- hexagonal nickel trialuminide (space group P-6m2): MEAM (force field) (remark: doubtful: it relaxed to a cell whose proportions differ from the given one's by over 8%) atomic volume 14.7 A^3/atom
- LiBiTeO6 (space group Imma): HSE06@PBE calculated bandgap 1.68 eV
- tetragonal SnTiBa2O6 (space group P4/mmm), uniaxially strained by +1% along [001]: HSE06 calculated bandgap 3.85 eV
- Hf2Ti3VN6 (space group Cm): PBEsol calculated bandgap 0.00 eV
- rhombohedral SnCdS2 (space group R3m): PBE+D3(BJ) a-axis length 4.063 Å, c-axis length 22.55 Å, ρ 4.562 g/cm³, mean nearest-neighbour distance 2.547 Å, shortest center-to-vertex distance in the Cd coordination polyhedron 2.451 Å, first-shell Cd bond distance (max.) 2.451 Å
- FeB-type titanium monosilicide, (100) biaxial strain, ε = +1%: PBEsol first-shell Si bond distance (max.) 2.740 Å, ε_zz (z normal to the (100) plane) -0.845 %
- Ba2ZrSnO6 (space group P4/mmm), at 4 GPa: PET-MAD-S 1.6+D3(BJ) (machine-learned potential) atomic volume 14.0 A^3/atom
- rhombohedral PbSrSbI (space group R3m): optB88-vdW hole effective mass (harmonic mean over directions) 0.539 m_0
- monoclinic Zn4Hg4S5Se3 (space group Cm): MACE-MPA-0 (machine-learned potential) atomic volume 24.8 A^3/atom
- cubic perovskite strontium tin oxide, uniaxially strained by +1% along [111]: PBE atomic volume 14.0 A^3/atom [expt.: unstrained SrSnO3 (Pnma): volume 13.13 Å³/atom (diffraction)]
- monoclinic Ti2NiS2Se2 (space group Cm), uniaxially strained by -3% along [100]: PBEsol first-shell S bond distance (max.) 2.489 Å, mean lateral strain ε_lat 0.840 %
- rhombohedral LaCsTe2 (space group R-3m): PBEsol hole effective mass (harmonic mean over directions) 0.463 m_0, G_VRH 14.38 GPa, E_VRH 36.54 GPa, C11 45.84 GPa, C12 13.93 GPa